With r²SCAN, we obtain for Ba2MgS2BrCl (I4mm) an average electron effective mass of 0.87 m_0.
With LDA, we obtain for cubic zirconium(IV) carbide a volume per atom of 12.5 Å³ per atom. Experiment gives it a volume of 12.98 Å³/atom (298 K, diffraction).